First-principles data

crystal; space group; case; experimental value; functional; remark; result
WMoSe4; -; sheet, -1.2% biaxial strain in its plane; -; PBE; -; CBM depth below vacuum 3.62 eV
t-ZrO2; -; -; band gap 5.8 eV (tetragonal); RPBE; -; calculated electronic band gap 3.96 eV
Ga7AlN6Sb2; Pm; -; -; PBE; -; N(E) within ~0.4 eV of EF 0.168 states/eV per atom
GeO2; Pccn; under biaxial strain of +3% in the (001) plane; unstrained GeO2 (rutile, P42/mnm): band gap 4.68 eV (10 K, optical absorption); r2SCAN; -; calculated direct gap Eg,dir 3.612 eV
Fe5Rh4Co; P4/m; -; -; SCAN; -; "N(E) within ~0.2 eV of EF 0.785 states/eV per atom; spin polarization near the Fermi level -75.67 %; maximum site-projected spin moment 3.373 Bohr magnetons"
Mn5SbO12; C2/m; +1.2% biaxial strain in the (001) plane; -; PBE+D3(BJ); -; "maximum site-projected spin moment 2.871 Bohr magnetons; strain energy 3.544 meV atom⁻¹; ⟨σ∥⟩ (tension positive) 4.291 GPa"
WReS4; P-6m2; P = 6 GPa; -; rev-vdW-DF2; -; atomic volume 16.2 A^3/atom
MgPb; Pmma; +3% biaxial strain in the (001) plane, other dimensions held; -; MACE-MPA-0 (machine-learned potential); without LO-TO splitting; highest-frequency Γ mode without LO–TO splitting 145 cm-1